DFT results

When monoclinic FeMn2O4 in C2/c, #15 is calculated with r2SCAN+U, the single-crystal elastic constant C46 is 0.5 GPa.
We ran r2SCAN + SOC on tetragonal Co2FeHfB in P4/mmm, #123 and found that its orbital magnetic moment of hafnium with spins along c is -0.011 μ_B, its Hf orbital magnetic moment (spin quantization axis along a) is -0.014 μ_B and its Fe orbital magnetic moment (spin quantization axis along a) is 0.014 μ_B.
We ran HSE06 + SOC on holes in the valence band of rhombohedral SnAlSe in R-3m, #166 and found that its thermoelectric power (TEP) at 300 K with doping of 1e+18 per cubic centimetre is -11 μV/K, its thermoelectric power (TEP) at 300 K with doping of 1e+19 per cubic centimetre is -9 μV/K, its thermoelectric power (TEP) at 300 K with doping of 1e+20 per cubic centimetre is 15 μV/K and its thermoelectric power (TEP) at 300 K with doping of 1e+21 per cubic centimetre is 7 μV/K.
We ran r2SCAN with HSE06 band edges on an O antisite on the N site (ON) in tetragonal Hf2ON2 in I4/mmm, #139 (remark: further charges may be stable) and found that its (0/+) defect level above the top of the valence band is 2.99 eV and its (0/+) defect level below the bottom of the conduction band is 0.04 eV.
We ran r2SCAN+rVV10 on triclinic HgMgK2I6 in P1, #1 and found that its electric field gradient V_zz at Hg is -29.4 ×10²¹ V/m² and its Hg-site field-gradient asymmetry parameter is 0.53.
We ran r2SCAN+rVV10 on HgZn2Se3 in Cc and found that its Se a-axis RMS displacement at 298 K is 0.112 angstrom, its root mean square displacement (RMSD) of Se along the crystallographic b axis at 298 K is 0.111 angstrom and its √⟨u_c²⟩ of Se at 298 K is 0.114 angstrom.
We ran DFT (r2SCAN) on monoclinic Ga6CoSr2 in C2/m, #12 and found that its net magnetic moment μ is 0.00 μ_B/atom.
When a-Fe69B23Nb8 is calculated with DFT (r2SCAN) (remark: a learned potential made the glass; the density missed its lab check), the E is 165.768 GPa, the mean coordination by solid-angle shells is 12.080 and the mean bond length by solid-angle shells is 2.486 Å.
When Sr5Pt2Au2 in Cmce is calculated with DFT (r2SCAN), the electric field gradient V_zz at Pt is -16.9 ×10²¹ V/m², the Pt-site field-gradient asymmetry parameter is 0.25, the electric field gradient V_zz at Au is -2.08 ×10²¹ V/m², the Au-site field-gradient asymmetry parameter is 0.07, the magnitude of C_Q(Au) is 27.5 MHz and the highest nuclear quadrupole resonance frequency of gold is 13.8 MHz.
We ran DFT (r2SCAN) on SmMgTl in P-62m and found that its convex hull distance ΔE_hull is 0.0 meV atom⁻¹ and its formation energy per atom including spin-orbit coupling is -0.497 eV per atom.
When monoclinic KHC3O2 in P2_1/c, #14 is calculated with r2SCAN + SOC (remark: The holes are so heavy that they may hop rather than move in bands, which the calculation assumes), the intrinsic σ/τ at 900 K is 1.8e-05 ×10¹⁸ per Ω m s.
When amorphous As11Se48Te30S11 is calculated with r2SCAN+rVV10, the ΔE_f is 0.062 eV per atom.
When tetragonal SnAu2Ag9 in P4/mmm, #123 is calculated with DFT (r2SCAN), the electric field gradient V_zz at Au is 1.54 ×10²¹ V/m², the Au-site field-gradient asymmetry parameter is 0.00, the magnitude of C_Q(Au) is 20.3 MHz and the highest nuclear quadrupole resonance frequency of gold is 10.2 MHz.
In experiments on GeTe (R3m), the bulk modulus is 36.7 GPa (resonant ultrasound spectroscopy at room temperature). We ran vdW-DF3-opt2, Reuss's bound, as under hydrostatic pressure on alpha-GeTe in R3m and found that its bulk modulus B is 35 GPa.
We ran DFT (r2SCAN) on hexagonal Sn2ZnAuSr2 in P-6m2, #187 and found that its electric field gradient V_zz at Au is 26.6 ×10²¹ V/m² and its Au-site field-gradient asymmetry parameter is 0.00.
We ran DFT (r2SCAN) on tetragonal Sr5Si2P in I4/mcm, #140 and found that its heat of formation is -0.69 eV per atom.
When rhombohedral IrSrF6 in R-3, #148 is calculated with DFT (r2SCAN), the electric field gradient V_zz at Ir is 46.2 ×10²¹ V/m² and the Ir-site field-gradient asymmetry parameter is 0.00.
We ran HSE06 + SOC on conduction electrons in monoclinic Y3LiSi2O8F2 in C2/c, #15 and found that its thermoelectric power (TEP) at 300 K with doping of 1e+21 per cubic centimetre is -23 μV/K.
We ran DFT (r2SCAN) on rhombohedral FeBaF6 in R-3m, #166 and found that its spin stiffness D is 139 meV Å² and its exchange stiffness A is 2.0 pJ/m.
We ran r2SCAN+rVV10 shifted to the HSE06 gap on AgMoBrCl6 in P1 and found that its coefficient of direct absorption for 589 nm light is 16 per μm.
We ran DFT (r2SCAN) on RhPt5B3 in C2/m and found that its Rh-site field-gradient asymmetry parameter is 0.88.
When the 197Au Mössbauer spectrum of BaMgAg2Au in Imm2 is calculated with DFT (r2SCAN), the quadrupolar splitting for Au is -2.10 mm/s, the electric field gradient V_zz at Au is -19.3 ×10²¹ V/m² and the Au-site field-gradient asymmetry parameter is 0.38.
We ran r2SCAN+rVV10 on the Ru(0001)/α-cristobalite-type SiO2(111) interface (remark: this method failed a lab check: a work of adhesion's change between two substrates) and found that its work of separation (WoS) is 0.32 J/m2, its W_adh (upper limit 2 × metal surface energy) is 0.32 J/m2 and its equilibrium contact angle is 155 °.
When a-ScO0.91N0.39 on a single-layer WSe2 substrate is calculated with DFT (r2SCAN) (remark: a learned potential made the glass; this method failed its lab check), the ρ (insulator) is 3.646 g/cm3 and the relative permittivity of the insulating film at optical frequencies is 5.119.